1. CrNbP (P-62m): MACE-MPA-0 (machine-learned potential) (remark: without LO-TO splitting) maximum zone-center phonon frequency (no LO-TO splitting) 431 cm^-1
2. La2CoMnO6 (R-3): SevenNet-0 (machine-learned potential) (remark: without LO-TO splitting) maximum zone-center phonon frequency (no LO-TO splitting) 489 cm^-1; vs observed: La2CoMnO6 (P21/c): highest zone-centre phonon = 646 cm⁻¹ (polycrystal, 300 K, Raman)